Calculated properties

compound; space group; system; theory; remark; result; expt.
delafossite PtCoO2; -; -; revTPSS; -; computed Eg 0.00 eV; band gap = 0 eV (delafossite 3R, metallic, no gap)
Cs2Ge2Cl3Br3; Cm; (001) plane strained biaxially by +1.2%; LDA; -; "lattice constant a 7.587 Å; lattice parameter b 7.567 Å; length of lattice vector c 10.52 Å; density ρ 4.163 g/cm^3; mean NN distance 2.752 Å; smallest first-neighbour distance of cesium 3.654 Å"; -
Pb2ZnSSe2; I-4m2; -; PBE; without LO-TO splitting; maximum zone-center phonon frequency (no LO-TO splitting) 224 cm⁻¹; -
Zn2GaAl3O8; Cm; -3% uniaxial strain along [001]; HSE06@PBE; -; computed Eg 4.02 eV; -
rocksalt zinc(II) oxide; -; (001) plane strained biaxially by +1%; PBEsol; -; minimum optical phonon frequency ω_min at the Γ point (imaginary modes negative) 199.6 cm⁻¹; -
In3GaP4; Pmmm; at 4.5 GPa; PBEsol; doubtful; density of states N(E) averaged over approximately EF ± 0.2 eV 0.374 states/eV per atom; -
GeSnSe4; -; sheet, biaxial strain ε∥ = +2.4%; LDA; doubtful; E_strain 12.02 meV/atom; -
diamond-cubic germanium; -; -; LDA; -; mean atomic volume 21.9 Å³ per atom; volume = 22.63 Å³/atom (298 K, diffraction)
R8 Si; R-3; -0.5% uniaxial strain along [0001]; PBE; -; mean atomic volume 18.2 Å³ per atom; unstrained Si (Fd-3m): volume = 20.02 Å³/atom (300 K, diffraction)
LaFeS3; R3m; at 1.5 GPa; PBE; -; relative change in volume ΔV/V0 -4.518 %; -
CdSiN2; R3m; +0.5% biaxial strain in the (0001) plane; r2SCAN; -; computed Eg 0.00 eV; -
PtNiGeSi; Pm; -; PBE; -; mean atomic volume 14.6 Å³ per atom; -
GaAlSeS; P3m1; (0001) plane strained biaxially by +1.2%; optB88-vdW; -; computed Eg 1.22 eV; -
Cs2KAsI6; Fm-3m; -; r2SCAN; -; "density ρ 3.991 g/cm^3; mean NN distance 3.213 Å; lattice constant a 12.38 Å; average distance from the As site to its 6 nearest neighbors 2.862 Å"; -
SnSi3O8; P3m1; -; PBE; doubtful: it includes the strain energy of another functional's geometry; enthalpy of formation -2.35 eV per atom; -
BaScMn4O7; C2; -; PBE+U; -; "lattice constant a 8.864 Å; lattice parameter b 9.198 Å; length of lattice vector c 6.268 Å; angle between the a and c axes of the conventional cell 134.8 deg"; -